Computed values

full-Heusler Ni₂NbSn / revPBE+D3 / heat of formation: -0.26 eV per atom
layered perovskite distrontium ruthenate / r2SCAN+D3 / heat of formation: -2.40 eV per atom
C40 chromium disilicide (P6₂22) / HSE06 / heat of formation: -0.06 eV per atom [experiment: formation enthalpy -23.1 kcal/mol (298 K)]
beta-selenium tetrachloride / r2SCAN / heat of formation: -0.45 eV per atom [experiment: formation enthalpy -45.1 kcal/mol (298 K)]
orthorhombic calcium zirconium oxide / r2SCAN+rVV10 / heat of formation: -3.65 eV per atom [experiment: formation enthalpy -1765.2 kJ/mol (298 K)]
defect stannite HgIn₂Te₄ / r2SCAN, corrected for spin-orbit coupling / heat of formation: -0.41 eV per atom
TaPt₃ (P2₁/m) / B3LYP / heat of formation: -0.83 eV per atom
Rh₂FeSn (I4/mmm) / PET-OMat (a learned potential that was trained on PBE), at its own relaxed structure and not DFT's / heat of formation: -0.28 eV per atom
beta-caesium sulfate / BLYP / heat of formation: -1.80 eV per atom [experiment: formation enthalpy -2.137 eV/atom (orthorhombic)]
SmPd₂Al₃ (P6/mmm) / PBEsol / heat of formation: -0.86 eV per atom
sodium chlorate (P2₁3) / vdW-DF3-opt2 / heat of formation: -0.80 eV per atom [experiment: formation enthalpy -366 kJ/mol (298 K)]
zinc blende manganese(II) sulfide / revPBE+D3 (remark: D3 may have made this false) / heat of formation: -0.87 eV per atom [experiment: formation enthalpy -47.6 kcal/mol (β, sphalerite, 298 K)]
SbO2 (Pna21), on the r2SCAN structure / RPA / heat of formation: -1.51 eV per atom [experiment: formation enthalpy -214 kcal/mol for Sb2O4 (orthorhombic, 298 K)]
tin tetrafluoride (I4/mmm) / r2SCAN+D4 / heat of formation: -2.65 eV per atom [experiment: formation enthalpy -1171 kJ/mol]
Ni₂NbAl (Fm3̄m) / r2SCAN+D3 / heat of formation: -0.46 eV per atom
NdScO3 (Pnma) / r2SCAN / heat of formation: -3.80 eV per atom
Heusler Ru₂MnSi / SCAN / heat of formation: -0.60 eV per atom
Sc₂Al (P6₃/mmc) / PBE / heat of formation: -0.35 eV per atom
ordoñezite (zinc antimonate) / HSE06 / heat of formation: -1.45 eV per atom
calcium gallate (Pna2₁) / LDA / heat of formation: -2.54 eV per atom
Y₅Pb₃ (P6₃/mcm) / PBE / heat of formation: -0.59 eV per atom [experiment: formation enthalpy -518.4 kJ/mol (high-temperature direct synthesis calorimetry)]
Cr₃B₄ (Immm) / vdW-DF-cx / heat of formation: -0.49 eV per atom [experiment: formation enthalpy -281.2 kJ/mol (orthorhombic, 298 K)]
spinel ZnCr₂Se₄ / HSE06+D3 (remark: D3 may have made this false) / heat of formation: -0.98 eV per atom
potassium disilicate (Cc) / vdW-DF3-opt2 / heat of formation: -2.66 eV per atom [experiment: formation enthalpy -2508.7 kJ/mol, or -2.889 eV/atom (monoclinic, 298 K)]